Calculated properties

r2SCAN+rVV10 run on Zr5Te4 [I4/m, No. 87] finished: V/N = 25.1 Å^3/atom; vs observed: volume = 24.74 Å³/atom (293 K, diffraction)
r²SCAN run on lithium barium phosphate (LiBaPO4) [P6_3, No. 173] finished: crystal density = 4.03 g cm⁻³, ΔE vs. competing phases = 8 meV/atom, cohesive energy E_c = 5.55 eV per atom
r²SCAN run on (110) Ba2Ti6O13 surface [C2/m, No. 12] finished: E_surf = 0.99 J m⁻²
r²SCAN run on CrIr3 [Pm-3m, No. 221] finished: magnetization M = 0.33 Bohr magnetons per atom
r2SCAN+rVV10 run on Ga8BiAs7 [F-43m, No. 216] finished: crystal density = 5.70 g cm⁻³, ΔE vs. competing phases = 37 meV/atom, cohesive energy E_c = 3.36 eV per atom
r2SCAN+DMFT on the frontier bands at 600 K, paramagnetic run on CaV2O4 [Fddd, No. 70] finished: PM-phase gap of the frontier-band model within DMFT = 1.86 eV, long-lived μ_loc (DMFT, frontier bands) = 2 μ_B; vs observed: CaV2O4 (calcium ferrite type, Pnma): optical gap = 0.07 eV (polycrystal, optical conductivity)
diffusion Monte Carlo on cohesion (with LDA's fixed nodes, against r2SCAN) run on sodium orthotellurate (Na6TeO6) [P2_1/c, No. 14] finished: DMC correction to the cohesive energy = -0.10 eV per atom
r²SCAN run on ThNi5 [P6/mmm, No. 191] finished: highest magnetic moment on any atom = 0.40 μ_B, μ_0M = 0.19 T, absolute spin polarisation at the Fermi level = 49 %, energy advantage of parallel spin alignment over the best alternative arrangement = 16 meV per magnetic atom
r2SCAN+U run on AlCrF5 [Immm, No. 71] finished: E_form = -3.35 eV per atom
r²SCAN run on (010) Ca2NiIrO6 surface [P2_1/c, No. 14] finished: E_surf = 1.24 J m⁻²
r2SCAN+DMFT at 600 K with a fixed double counting, paramagnetic run on L12 Fe3Ge finished: DMFT spectral gap in the paramagnetic state = 0.0 eV, maximum root-mean-square z component of the instantaneous local moment in DMFT = 2.27 μ_B, largest long-lived local moment along one axis in paramagnetic DMFT = 1.67 μ_B
r²SCAN run on (010) Sr2Al3Si surface [Pmm2, No. 25] finished: E_vac − E_F = 2.94 eV